{"formula": "silicon diselenide", "sg": "Ibam", "case": "(100) plane strained biaxially by +0.75%", "experiment": "unstrained SiSe2 (Ibam): volume 28.25 Å³/atom (diffraction)", "xc": "PBE+D3(BJ)", "volume [Å³ per atom]": 27}
{"formula": "Pd2PtFe", "sg": "F-43m", "xc": "r2SCAN", "density of states within about 0.2 eV of the Fermi level [states/eV per atom]": 0.591, "mean Fermi velocity [10⁵ m/s]": 3.404, "spin polarisation near the Fermi level [%]": -29.66, "largest spin moment on one atom [μB]": 3.467}
{"formula": "Ni4GeSi", "sg": "Pmc21", "xc": "PBEsol", "volume [Å³ per atom]": 11}
{"formula": "GeSn3", "sg": "P2/m", "xc": "LDA", "remark": "doubtful", "density of states within about 0.2 eV of the Fermi level [states/eV per atom]": 0.091}
{"formula": "Ti3LiO4", "sg": "Cmmm", "case": "at 10 gigapascals", "xc": "PBE+U", "density of states within about 0.2 eV of the Fermi level [states/eV per atom]": 0.348}
{"formula": "Ru2NbMo", "sg": "I4/mmm", "case": "+3.6% shear, axes [001] and [110]", "xc": "r2SCAN", "density of states within about 0.2 eV of the Fermi level [states/eV per atom]": 1.178, "mean Fermi velocity [10⁵ m/s]": 4.404, "energy relative to the unstrained cell [meV/atom]": 6.228, "shear stress [GPa]": 3.606}
{"formula": "α-VSO5", "sg": "P4/n", "case": "spins ferromagnetic", "xc": "PBEsol", "largest spin moment on one atom [μB]": 0.972}
{"formula": "Sn3TiS4Se4", "sg": "P3m1", "case": "(0001) plane strained biaxially by +0.75%", "xc": "PBE+D3(BJ)", "volume [Å³ per atom]": 23}
{"formula": "Al2In2HgCdO8", "sg": "Pm", "xc": "PET-OMAD-S (machine-learned potential)", "volume [Å³ per atom]": 12}
{"formula": "SnMgSeTe", "sg": "R3m", "xc": "PET-OMat-S (machine-learned potential)", "remark": "without LO-TO splitting", "highest zone-center phonon frequency [cm⁻¹]": 217}
{"formula": "Hf2SnSiO8", "sg": "Pmmn", "xc": "PBEsol", "mean electron effective mass [electron masses]": 0.40}
{"formula": "NbLa3O7", "sg": "Cmcm", "experiment": "volume 15.01 Å³/atom (diffraction)", "xc": "MACE-MPA-0+D3(BJ) (machine-learned potential)", "volume [Å³ per atom]": 15}